DFT results

At the TPSSh level, WHfK$_{2}$O$_{6}$ in Fm-3m shows a calculated band gap of 2.87 eV.
At the rVV10 level, aluminum monosulfide (AlS) in P6$_{3}$/mmc (under 3 GPa pressure) shows a calculated band gap of 1.28 eV.
According to LDA+U, ZrSiN$_{2}$O in Cc has a calculated band gap of 3.20 eV.
At the TASK level, ordered ZnSe$_{0.5}$Te$_{0.5}$ in R3m (+3% equibiaxial strain in (0001)) shows a calculated band gap of 1.85 eV. Experimentally, unstrained ZnSe0.5Te0.5 (alloy, F-43m) has a band gap of 2.3 eV.
According to WC, AlCsC$_{2}$O$_{6}$ in R-3 has a calculated band gap of 4.65 eV.
At the HISS level, In3Te4 in R-3m (-1% biaxial strain in the (0001) plane) shows a calculated band gap of 0.00 eV.
According to DSH, Cd3PFI2 in Pm has a calculated band gap of 2.31 eV.
According to PBE0-1/3, lutetium pyrosilicate (Lu$_{2}$Si$_{2}$O$_{7}$) in C2/m (under 16 GPa pressure) has a calculated band gap of 8.30 eV. In the lab, Lu2Si2O7 (C2/m) at ambient pressure shows an optical gap of 7.15 eV (10 K, exciton peak in synchrotron VUV luminescence excitation).
At the PBEsol level, Nb$_{2}$MoN$_{3}$ in Cm shows a calculated band gap of 0.00 eV.
According to TASK, tetragonal CaMoSe4 (calcium molybdenum selenide) in I4_1/a (in the SrMoSe4 lattice) has a calculated band gap of 0.74 eV.
According to MS0, LaNaSe$_{2}$ in R-3m has a calculated band gap of 2.59 eV.
According to HSE06, GaV$_{3}$O$_{6}$ in R3 (remark: doubtful) has a calculated band gap of 1.89 eV.
At the DD-r2SCANH level, BeBaSbH in P3m1 shows a calculated band gap of 2.03 eV.
According to HISS, cubic Sr2ZrAlO6 (strontium zirconium aluminum oxide) in Fm-3m (in the Sr2TiAlO6 lattice) has a calculated band gap of 0.00 eV.
According to HSE06, ordered Sr$_{0.5}$Ca$_{0.5}$ in R-3m has a calculated band gap of 0.00 eV.
At the HISS level, SnPd$_{5}$Si in P4/mmm shows a calculated band gap of 0.00 eV.
At the PBEsol level, CuKCl$_{2}$ in I-42d shows a calculated band gap of 1.38 eV.
According to PBEsol, La$_{4}$Se$_{3}$O$_{4}$ in Amm2 (-2.4% equibiaxial strain in (010), other strain components zero) has a calculated band gap of 1.04 eV. As measured, unstrained La4Se3O4 (Amm2) has a band gap of 1.9 eV (powder, diffuse reflectance).
At the HSE06 level, Al$_{3}$In$_{4}$P$_{6}$As in Cm (lattice parameters set to In$_{4}$Al$_{3}$P$_{6}$Sb values) shows a calculated band gap of 2.00 eV.
At the LDA level, Y4AgAl3 in I4/mmm shows a calculated band gap of 0.00 eV.
According to TPSS, AlIrOsZr in F-43m (lattice parameters set to TiOsIrAl values) has a calculated band gap of 0.46 eV.
At the HSE06 level, Ir$_{2}$MoTi$_{3}$ in Cmmm (+1% equibiaxial strain in (001)) shows a calculated band gap of 0.00 eV.
According to optPBE-vdW, BiNbLi$_{2}$O$_{6}$ in R-3 has a calculated band gap of 1.21 eV.
At the TM level, Be$_{2}$BaPAs in I4mm (remark: doubtful: so small a gap may close between the k-points) shows a calculated band gap of 0.03 eV.